First-principles data

Compound  Space group  System  Theory  Remark  Result  observed
intermetallic Ni5Pt7  C2/m, no. 12  helium at an interstitial site (He_i)  r²SCAN  -  binding energy (BE) of one additional He atom -3.54 eV; relaxation volume of one He interstitial 8.8 Å³; ΔM_tot of the cell on adding one He atom 0.87 μ_B  -
intermetallic Li3Ag  Fm-3m, no. 225  -  r²SCAN  -  magnetic moment 0.00 μB per atom  -
V11Ge8  Pnma  (100) surface  RPBE  on (100), nearest to V  RPBE activation energy for N2 dissociation from the gas phase 0.22 eV  -
calcium yttrium sulfide CaY2S4  Pnma, no. 62  -  r2SCAN+rVV10  -  magnetic moment 0.00 μB per atom  -
AlLi5Si2O8  Pc, no. 7  -  r2SCAN+rVV10  -  compression modulus 89 GPa  -
LiUO3  R3c  -  r2SCAN+U  -  average volume per atom 12.8 Å³ per atom  -
Y2Zr2N3  C2/m  -  r²SCAN  -  density ρ 6.16 g/cm³; energy relative to competing phases 42 meV atom⁻¹; energy of cohesion 6.53 eV/atom; DOS at the Fermi level 0.33 per eV per atom  -
intermetallic Sc6Ni5Ru  Cmmm, no. 65  -  r²SCAN  -  density ρ 5.85 g/cm³; energy relative to competing phases 6 meV atom⁻¹; energy of cohesion 4.98 eV/atom; DOS at the Fermi level 0.63 per eV per atom  -
(1 0 0)-oriented Ti7SiO16 surface  Pc, no. 7  -  r²SCAN  -  E_surf 1.09 J/m²  -
hafnium niobium carbide Hf2Nb2C3  C2/m, no. 12  (3 1 -1) face  RPBE  -  O adsorption energy (RPBE) -2.112 eV  -
titanium vanadium carbide Ti5VC4  C2/m, no. 12  (1 0 0) face  r²SCAN  -  E_surf 1.76 J/m²  -
hafnium zirconium oxide HfZr4O  C2/c, no. 15  (7 1 -1) face  r²SCAN  -  E_surf 1.98 J/m²  -
barium ruthenium oxide Ba5Ru2O10  P63/mmc, no. 194  -  HSE06  -  computed band gap 2.34 eV  -
AlGeTe3  P-31m, no. 162  -  HSE06  -  magnetic moment 0.00 μB per atom  -
iridium germanide IrGe  Pnma, no. 62  sulfur at an interstitial site (S_i)  r²SCAN  -  binding energy (BE) of one additional S atom -1.89 eV; relaxation volume of one S interstitial 19.7 Å³; ΔM_tot of the cell on adding one S atom 0.00 μ_B  -
SnCd4Ag7Ge4S16  P1, no. 1  -  r2SCANh  -  density ρ 4.71 g/cm³; energy relative to competing phases 57 meV atom⁻¹  -
Ba2Rh2Sn  C2/c  (110) surface  r²SCAN  -  electron work function 2.02 eV  -
yttrium bismuth oxide YBiO3  R3c, no. 161  -  r²SCAN  -  magnetic moment 0.00 μB per atom  -
Ge5Te6  R-3m  neutral Te vacancy, Te-rich  r2SCAN+D4  -  formation enthalpy 0.70 eV  -
ordered Bi4Sn0.5Ge2.5O12  I-4, no. 82  -  r2SCANh  -  average volume per atom 15.7 Å³ per atom  -
chalcopyrite ZnGeAs2  I-42d  -  HSE06  -  computed smallest valence-to-conduction band separation at the same k-point 1.02 eV; computed band gap including spin-orbit coupling 0.93 eV  band gap 1.16 eV (thermal gap, extrapolated to 0 K, conductivity), band gap 1.15 eV
ordered Mg0.8Zn0.2Se  R3m, no. 160  -  r²SCAN  -  compression modulus 52 GPa  -
calcium indium antimonide CaIn2Sb2  P63/mmc, no. 194  -  r2SCAN+rVV10  -  compression modulus 44 GPa  -
sodium tantalum nitride NaTaN2  R-3m, no. 166  -  DD-RSH-CAM with spin-orbit coupling  -  computed band gap 2.43 eV  -
tetradymite-type Sb2Te2Se  -  -  HSE06  -  computed smallest valence-to-conduction band separation at the same k-point 0.35 eV  band gap 0.34 eV (296 K, optical transmission)
MgCa2BaSi2O8  P-3, no. 147  -  DD-RSH-CAM  -  computed fundamental gap at the DD-RSH-CAM level 8.80 eV  -
CaNb3O6  Immm  (101) surface  RPBE  -  DFT-RPBE CO adsorption energy -0.36 eV  -
scandium carbide Sc8C5  C2/m, no. 12  (3 1 -2) face  r2SCAN+rVV10  -  E_surf 1.46 J/m²  -
LaSnO  P4/nmm  -  r²SCAN  -  average volume per atom 24.4 Å³ per atom  -
intermetallic FeNi31  I4/mmm, no. 139  -  r²SCAN  -  magnetic moment 0.79 μB per atom  -
V15GeP64  C2, no. 5  -  r²SCAN  -  E_form -0.40 eV/atom  -
(1 0 0)-oriented intermetallic Mn3Fe surface  P1, no. 1  -  r²SCAN  -  E_surf 1.92 J/m²  -